DFT results

WMoS4, sheet, +3.2% uniaxial strain along a shortest lattice vector, other dimensions held by Stillinger-Weber (force field) (remark: without LO-TO splitting) → maximum zone-center phonon frequency (no LO-TO splitting) 498 cm^-1
Cd₃InPAs₂ [P6̄m2] by PET-OMat-S (machine-learned potential) (remark: without LO-TO splitting) → maximum zone-center phonon frequency (no LO-TO splitting) 302 cm^-1
Ga2AlBN4 [P3m1] by PET-OMAD-S (machine-learned potential) (remark: without LO-TO splitting) → maximum zone-center phonon frequency (no LO-TO splitting) 1097 cm^-1
hcp Al [P63/mmc] by DFT (PBE) (remark: without LO-TO splitting) → maximum zone-center phonon frequency (no LO-TO splitting) 295 cm^-1
Ru₂PtIrSi₄ [Pm] by MACE-MPA-0 (machine-learned potential) (remark: without LO-TO splitting) → maximum zone-center phonon frequency (no LO-TO splitting) 403 cm^-1
PdPt₃Si₄ [Pm] by PET-OMat-S (machine-learned potential) (remark: without LO-TO splitting) → maximum zone-center phonon frequency (no LO-TO splitting) 401 cm^-1
Ca₃PSb [Pmm2], ε_biax = -0.75% in the (010) plane by DFT (PBE) (remark: without LO-TO splitting) → maximum zone-center phonon frequency (no LO-TO splitting) 266 cm^-1
Nb₃Co₃Cu₂Al₄ [C222] by MACE-MPA-0 (machine-learned potential) (remark: without LO-TO splitting) → maximum zone-center phonon frequency (no LO-TO splitting) 349 cm^-1
SnCSi2O8 [Cmmm] by DFT (PBE) (remark: without LO-TO splitting) → maximum zone-center phonon frequency (no LO-TO splitting) 926 cm^-1
Nb₄VCr₂N₇ [C2/m] by MACE-MPA-0 (machine-learned potential) (remark: without LO-TO splitting) → maximum zone-center phonon frequency (no LO-TO splitting) 513 cm^-1
ordered InSb₀.₇₅P₀.₂₅ [P4̄3m] by DFT-LDA (remark: without LO-TO splitting) → maximum zone-center phonon frequency (no LO-TO splitting) 283 cm^-1
InNbC₂ [P6₃mc] by DFT (PBEsol) (remark: without LO-TO splitting) → maximum zone-center phonon frequency (no LO-TO splitting) 834 cm^-1
NaPO₃ (sodium metaphosphate) [R3̄c] by MACE-MPA-0+D3(BJ) (machine-learned potential) (remark: without LO-TO splitting) → maximum zone-center phonon frequency (no LO-TO splitting) 873 cm^-1
Ge₆SiC₅ [Cm] by SevenNet-0 (machine-learned potential) (remark: doubtful: it relaxed to a cell whose proportions differ from the given one's by over 8%; without LO-TO splitting) → maximum zone-center phonon frequency (no LO-TO splitting) 984 cm^-1
L12 Au₃Cu by r2SCAN meta-GGA (remark: without LO-TO splitting) → maximum zone-center phonon frequency (no LO-TO splitting) 158 cm^-1
dreyerite (bismuth vanadate), uniaxially strained by -2.4% along [110] by DFT (PBE) (remark: without LO-TO splitting) → maximum zone-center phonon frequency (no LO-TO splitting) 842 cm^-1 [lab value: unstrained BiVO4 (I41/amd): highest zone-centre phonon = 858 cm⁻¹ (Raman)]